Computed values

According to DFT (LDA), ordered W0.5Mo0.5S2 [R3m] has a calculated smallest direct gap of 1.604 eV. Experiment gives W0.5Mo0.5S2 (alloy, 2H, P63/mmc) a smallest direct gap of 1.94 eV (80 K, reflectance spectroscopy).

According to DFT (r2SCAN), SrCdNi4O8 [Imm2] has a largest spin moment on one atom of 1.730 μB.

According to r2SCAN+D4, gallium mononitride has a calculated band gap of 2.4 eV. In the lab, it shows a band gap of 3.4 eV (bulk).

At the DFT (r2SCAN) level, ordered ThPSe0.5S0.5 [P2_1/m] (under 4 GPa pressure) shows a lattice constant a of 8.015 Å, a lattice constant b of 3.978 Å, a lattice constant c of 8.186 Å, a density of 8.106 g/cm³, a mean distance to the nearest neighbour of 2.832 Å and a shortest distance from P to its first shell of neighbours of 2.614 Å.

At the GFN1-xTB (tight binding) level, wurtzite gallium monophosphide [P6_3mc] (under uniaxial strain of +1% in the [11-20] direction) (remark: without LO-TO splitting) shows a top optical phonon of 313 cm-1. In the lab, unstrained GaP (zincblende, F-43m) shows a highest zone-centre phonon of 365 cm⁻¹ (quoted experimental phonon frequency).

At the DFT-PBEsol level, ScMn2AlC [P4/mmm] (spin-polarized, FM) shows an elastic constant C13 of 28.44 GPa, an elastic constant C33 of 364.8 GPa, an elastic constant C44 of 45.22 GPa, a largest spin moment on one atom of 1.376 μB, a Poisson's ratio (Hill average) of 0.274 and a longitudinal speed of sound in a polycrystal of 7.416 km/s.

At the DFT (LDA) level, Ge2SiC [P3m1] shows a mean Fermi velocity of 4.753 10⁵ m/s.

At the SevenNet-l3i5 (machine-learned potential) level, Ru7Co [Pmmm] (+2.4% isotropic strain within the (001) plane) shows a volume of 14 Å³/atom.